DFT results

Within DFT-PBEsol, Cu$_{2}$PdCoN in No. 123 is found to have a spin polarisation in the vicinity of the Fermi level of -60.02 % and a max. atomic spin moment m$_{s}$ of 1.192 Bohr magnetons. Within DFT-PBEsol, Zn$_{2}$CdMg$_{2}$O$_{5}$ in No. 160 is found to have an elastic stiffness constant C$_{13}$ of 87.47 GPa, an elastic stiffness constant C$_{33}$ of 207.6 GPa, an elastic stiffness constant C$_{44}$ of 29.10 GPa, a Poisson's ratio from the Hill-averaged bulk and shear moduli of 0.368, a speed of sound (longitudinal, polycrystalline) of 5.898 km s⁻¹ and a speed of sound (shear waves, polycrystal) of 2.694 km s⁻¹. ZrCd$_{2}$O$_{4}$ in No. 55 was studied in DFT (LDA) (remark: doubtful: it includes the strain energy of another functional's geometry), where its formation energy from the elements equals -2.32 eV per atom. TaVTiS$_{6}$ in No. 156 (on the lattice of TiSnTaS6) was studied in r2SCAN+D3(BJ), where its density of states within about 0.2 eV of the Fermi energy equals 0.427 states/eV per atom, its spin polarisation in the vicinity of the Fermi level equals 43.32 % and its max. atomic spin moment m$_{s}$ equals 1.295 Bohr magnetons. Within MACE-MPA-0 (machine-learned potential), Ga$_{3}$InP$_{2}$Sb$_{2}$ in No. 5 is found to have an average volume per atom of 26.2 Å³ per atom. Within LAK, LiCa$_{2}$SrN in No. 123 is found to have a density of states within about 0.2 eV of the Fermi energy of 0.662 states/eV per atom. L12 Ni$_{3}$Pt (+1% biaxial strain in the (110) plane) was studied in MEAM (force field) (remark: without LO-TO splitting), where its top zone-centre optical mode equals 272 cm-1. Within revTPSS, Cd4ZnSe5 in I-4m2 is found to have an average volume per atom of 27.6 Å³ per atom. Pd$_{2}$SrRaO$_{6}$ in No. 156 was studied in TM (remark: doubtful), where its direction-averaged hole mass m$_{h}$ (harmonic mean) equals 2.889 mₑ. Within BEEF-vdW, MgCd4Se5 in I-4m2 is found to have an average volume per atom of 29.8 Å³ per atom. Within DFT-PBEsol, Ni$_{2}$RuW in No. 139 is found to have a lowest zone-centre optic mode frequency (negative when imaginary) of 123.3 cm-1, a phonon resistivity ρ$_{ph}$ perpendicular to c at room temperature of 37.30 uOhm cm, a c-axis resistivity due to electron-phonon scattering at room temperature of 30.95 uOhm cm, a λ$_{ep}$ of 0.535 and an electron mean free path at room temperature of 3.315 nm. cubic dititanium carbide was studied in DFT-r2SCAN, where its λ$_{ep}$ equals 0.173 and its electron mean free path at room temperature equals 9.335 nm. CuInTe$_{2}$ (copper indium telluride) in No. 122 was studied in DFT-PBEsol, where its elastic stiffness constant C$_{44}$ equals 28.51 GPa, its largest normal-mode wavenumber at the simulation cell's Brillouin-zone center equals 179.7 cm-1, its Poisson's ratio from the Hill-averaged bulk and shear moduli equals 0.320, its speed of sound (longitudinal, polycrystalline) equals 3.598 km s⁻¹, its speed of sound (shear waves, polycrystal) equals 1.851 km s⁻¹ and its Debye characteristic temperature from elastic data equals 199.5 K. Measurements on CuInTe2 (I-42d) find a Poisson's ratio of 0.313, a longitudinal speed of sound of 3.52 km/s (at room temperature, by ultrasonic pulse-echo, on a polycrystal), a transverse speed of sound of 1.853 km/s (polycrystal, 295 K, ultrasonic pulse-echo) and a Debye temperature of 195 K (calorimetric, specific heat). ZnIrCo$_{2}$ in No. 123 was studied in SevenNet-0 (machine-learned potential), where its K$_{0}$ equals 163 GPa. Within MACE-MPA-0 (machine-learned potential), CoNiCu2 in I-4m2 is found to have a K$_{0}$ of 166 GPa. AlBN2 in Pmc21 (-3.6% biaxial strain in the (100) plane) was studied in DFT-PBEsol, where its computed smallest direct gap equals 4.303 eV.